Calculated properties

r2SCAN+U run on Li3Cr2O5 in #2 finished: max. atomic moment = 2.34 μ_B, magnetization = 0.00 T, E(lowest non-FM order) − E(FM) = -11 meV per magnetic atom
r²SCAN run on VMnCoGa in #216 finished: max. atomic moment = 2.23 μ_B, magnetization = 0.00 T, magnitude of the spin polarization at the Fermi level = 95 % [observed: VMnCoGa (alloy, Fm-3m): saturation moment per atom 0.0925 μB (5 K, magnetization)]